Calculated properties

We ran rev-vdW-DF2 on Nb$_2$Se (P4/nmm, tetragonal) and found that its calculated band-gap energy is 0.00 eV.
We ran v2-sregTM on VGaO$_3$ (R3c, rhombohedral) (on the lattice of AlGaO3) and found that its maximum site-projected spin moment is 1.811 Bohr magnetons.
When molybdenum disulfide (MoS$_2$) (R-3m, rhombohedral) is calculated with r2SCAN+D3(BJ), the average volume per atom is 17.7 Å³ per atom. In the lab, MoS2 (R3m) shows a volume of 17.73 Å³/atom (diffraction).
When Ca$_4$TeSF$_4$ (Cmmm, orthorhombic) (+2.4% uniaxial strain along [010]) is calculated with DFT (PBEsol), the median optical transition energy E$_{med}$ is 5.623 eV, the strain energy is 2.925 meV/atom and the uniaxial normal stress (compression negative) is 2.417 GPa.
When WV2C (Cmcm) (on the lattice of NbV2C) is calculated with r2SCAN meta-GGA, the near-Fermi-level density of states (DOS, window half-width ≈ 0.2 eV) is 0.464 states/eV per atom.
When SrMgCu$_4$Sn$_2$ (R-3m, rhombohedral) is calculated with SevenNet-l3i5 (machine-learned potential), the average volume per atom is 19.1 Å³ per atom.
We ran GFN1-xTB (tight binding) on Al$_5$InP$_2$As$_4$ (P3m1, trigonal) (+1% uniaxial strain along [1-100]) and found that its strain energy is 0.493 meV/atom and its uniaxial normal stress (compression negative) is 0.724 GPa.
When ordered LaP$_{0.2}$Sb$_{0.8}$ (I4/mmm, tetragonal) (+1.2% biaxial strain in the (001) plane) is calculated with r2SCAN meta-GGA, the a is 4.635 angstrom, the length of lattice vector c is 32.16 angstrom, the calculated density is 5.827 g cm⁻³, the mean nearest-neighbour (NN) spacing is 3.166 angstrom, the shortest P–X distance (X in the first shell) is 3.024 angstrom and the maximum distance from P to its first-shell neighbors is 3.278 angstrom.
When Pd$_5$NiGe$_4$ (Pm, monoclinic) (-1.5% uniaxial strain along [100]) is calculated with HSE06 hybrid DFT, the average volume per atom is 15.3 Å³ per atom.
We ran DFT-LDA on TlInCdGeS$_4$ (I222, orthorhombic) and found that its calculated minimum direct band gap is 0.458 eV.
We ran TASK on selenium dioxide (SeO$_2$) (Pmc2$_1$, orthorhombic) (+1.5% biaxial strain in the (100) plane, other dimensions held) and found that its median optical transition energy E$_{med}$ is 8.243 eV.
When CoAsO$_4$ (P2/m, monoclinic) is calculated with mBEEF (remark: doubtful), the m$_h$* (harmonic average over directions) is 3.751 mₑ.
When CdZn$_2$STe$_2$ (C222, orthorhombic) (+1% biaxial strain in the (001) plane) is calculated with MS-B86bl (remark: doubtful: the gap is so narrow that the bands may be crossed or inverted), the calculated minimum direct band gap is 0.259 eV.
We ran DFT (PBEsol) on LaY$_3$Ag$_2$ (P4/mmm, tetragonal) (+2.4% uniaxial strain along [110]) and found that its near-Fermi-level density of states (DOS, window half-width ≈ 0.2 eV) is 1.140 states/eV per atom, its strain energy is 3.016 meV/atom and its uniaxial normal stress (compression negative) is 1.508 GPa.
When V$_2$WFe$_2$ (R-3m, rhombohedral) is calculated with r2SCAN meta-GGA (remark: doubtful), the average volume per atom is 13.1 Å³ per atom.
When C8H12Se4 (P-1) is calculated with r2SCAN+D3(BJ), the average volume per atom is 12.1 Å³ per atom.
We ran PBEsol+DMFT on γ-TiAl (P4/mmm) and found that its largest screened d-shell local moment in the paramagnetic phase is 0.302 Bohr magnetons, its maximum instantaneous local moment of a d shell is 1.661 Bohr magnetons and its quasi-particle mass in units of the bare band mass is 1.299.
When GeHfS$_2$Te$_2$ (P-3m1, trigonal) is calculated with r2SCAN meta-GGA, the near-Fermi-level density of states (DOS, window half-width ≈ 0.2 eV) is 0.253 states/eV per atom.
We ran PET-OMat-S (machine-learned potential) on K2BaMnV2O8 (P-3m1) and found that its average volume per atom is 15.6 Å³ per atom. In experiments on it, the volume is 15.02 Å³/atom (293 K, diffraction).
We ran r2SCAN+D3(BJ) on germanium tetrafluoride (GeF$_4$) (I-43m, cubic) (at 2 GPa) and found that its strong-absorption edge at α = 10 × 10⁴ cm⁻¹ is 6.556 eV, its reflectance (589 nm) is 3.329 %, its RI at 589 nm is 1.446, its imaginary part of the refractive index at 589 nm is 0.000, its RI at 193 nm is 1.734 and its imaginary part of the refractive index at 193 nm is 0.098.
We ran r2SCAN meta-GGA on Y$_2$Pt$_2$In (Immm, orthorhombic) (on the lattice of Y2Ni2In) and found that its calculated band-gap energy is 0.00 eV.
We ran DFT (PBEsol) on B19 TiAu (Pmma) (+1.5% uniaxial strain along [010], other dimensions held) and found that its calculated band-gap energy is 0.00 eV.
When Fe$_3$Co$_3$Mn$_2$ (Fmmm, orthorhombic) is calculated with HSE06 hybrid DFT, the calculated band-gap energy is 0.00 eV.
When PbMg$_2$Se$_2$Te (Immm, orthorhombic) (+2.25% uniaxial strain along [001], other dimensions held) is calculated with HSE06 hybrid DFT, the calculated minimum direct band gap is 1.698 eV, the m$_h$* (harmonic average over directions) is 0.146 mₑ, the strain energy is 4.062 meV/atom and the uniaxial normal stress (compression negative) is 2.212 GPa.
We ran r2SCAN meta-GGA on Rh$_5$PtAl$_6$ (Cmmm, orthorhombic) and found that its average volume per atom is 13.4 Å³ per atom.
When ordered AlP$_{0.625}$As$_{0.375}$ (Amm2, orthorhombic) (Amm2 order with 38% unlike pairs) is calculated with HISS, the calculated minimum direct band gap is 2.466 eV.
When CBrAs (R3m) (-1% biaxial strain in the (0001) plane) is calculated with TASK, the calculated band-gap energy is 3.91 eV.
When YRu (P63/mmc) is calculated with r2SCAN+D3(BJ)-ATM, the average volume per atom is 22.8 Å³ per atom.
When lead zinc tungstate (Pb$_2$ZnWO$_6$) (Fm-3m, cubic) is calculated with PET-OMat-S (machine-learned potential), the polycrystalline shear modulus in the Voigt-Reuss-Hill approximation is 40.99 GPa, the VRH-averaged elastic modulus E is 111.8 GPa, the C$_{11}$ is 176.4 GPa, the C$_{12}$ is 116.8 GPa, the C$_{44}$ is 50.74 GPa and the Poisson's ratio (Hill) is 0.364.
We ran DFT (PBEsol) on ordered CdSnP$_{0.5}$Sb$_{1.5}$ (C2, monoclinic) (+2.4% biaxial strain in the (001) plane) and found that its strain energy is 7.480 meV/atom and its ⟨σ$_∥$⟩ (tension positive) is 1.611 GPa.
We ran r2SCAN meta-GGA on LaCuPb (P6$_3$mc, hexagonal) and found that its calculated band-gap energy is 0.00 eV.
When PbCd3SeTe3 (R3m) is calculated with DFT (PBEsol), the CBM effective mass is 0.13 mₑ.